Simulation summary

Crystal; Space group; Case; Method; Remark; Cell volume per atom [Å3/atom]; measured
Mn2P; P6_3/mmc; -; optB88-vdW; -; 11.5; Mn2P (P-62m): volume = 12.26 Å³/atom (diffraction)
CsSnPBr6; P312; -; TM; -; 39.5; -
TlGeS3; P-31m; -; PET-OMAD-S+D3(BJ) (machine-learned potential); -; 21.3; -
SrO2; C2/c; -; vdW-DF-cx; -; 15.0; SrO2 (I4/mmm): volume = 13.76 Å³/atom (diffraction)
CuZr; Cm; -; PET-MAD-S 1.6 (machine-learned potential); -; 17.5; -
Pd6AuCu; P4/mmm; ε_[001] = +1.2%, uniaxial; EAM (force field); -; 14.7; -
C3H12AlN; R3m; at 2 GPa; optB88-vdW; -; 8.1; -
NbSe2; P6_3mc; ε_[11-20] = +1%, uniaxial; rev-vdW-DF2; -; 21.8; unstrained NbSe2 (P-6m2): volume = 22.24 Å³/atom (diffraction)
Ni3Ag2Al; C2/m; -; PET-OMat-S (machine-learned potential); doubtful; 13.4; -
Sr2Sc2O5; P4/mmm; -1.5% biaxial strain in the (100) plane; MACE-MPA-0+D3(BJ) (machine-learned potential); -; 14.4; -
NbCoNi; Cmcm; -; LDA; -; 12.3; -
TiCo7; P-6m2; -1.5% biaxial strain in the (0001) plane; PBEsol; -; 10.5; -
Sc4AsSe3; Cmmm; +1.5% uniaxial strain along [010]; PBEsol; -; 19.9; -
wurtzite HgTe; P6_3mc; -; WC; -; 34.9; HgTe (F-43m): volume = 33.70 Å³/atom (diffraction)
MgZr2Pt4Zn; R-3m; R-3m-type order, 100% pairs of dissimilar atoms; r2SCAN; -; 16.9; -
Hf3NbN4; Fmmm; -; PBEsol; -; 11.1; -
FeB; Pnma; -; r2SCAN; doubtful; 8.2; volume = 8.23 Å³/atom (300 K, diffraction)
orthorhombic CsPbBr3; -; -; BEEF-vdW; -; 41.7; volume = 39.83 Å³/atom (diffraction)
Zn3Hg4STe6; R3m; -; Stillinger-Weber (force field); -; 29.8; -
Al4BPAs4; Imm2; -; r2SCAN; -; 20.5; -
CuPTe3; P4_2/mnm; -1.5% (001) biaxial strain; r2SCAN; -; 27.4; -
C3S8; P-1; -; rVV10; -; 20.4; volume = 20.98 Å³/atom (diffraction)
CTe2; P42/mnm; -; HSE06+D3; -; 40.4; -
ZrPtS4; P2/m; +1% biaxial strain in the (100) plane; rev-vdW-DF2; -; 20.6; -